First-principles data

[GAM] AuNiO2 (R-3m): computed bandgap energy = 0.00 eV
[MACE-MPA-0 (machine-learned potential)] YNiB2 (Amm2), at 2 GPa: lowest optical phonon frequency at Γ (imaginary shown as negative) = 139.1 cm^-1
[r²SCAN] Ti4V2CN5 (P3m1): ρ_calc = 5.616 g/cc, average distance from each atom to its closest neighbor = 2.077 angstrom, a = 2.886 angstrom, c = 15.39 angstrom, average nearest-neighbor distance at the 6-coordinate Ti site = 2.118 angstrom
[WC] marcasite ferrous disulfide (Pnnm), -0.75% biaxial strain in the (001) plane: atomic volume = 13.0 A^3/atom [experimental value: unstrained FeS2 (Pnnm): volume 13.61 Å³/atom (diffraction)]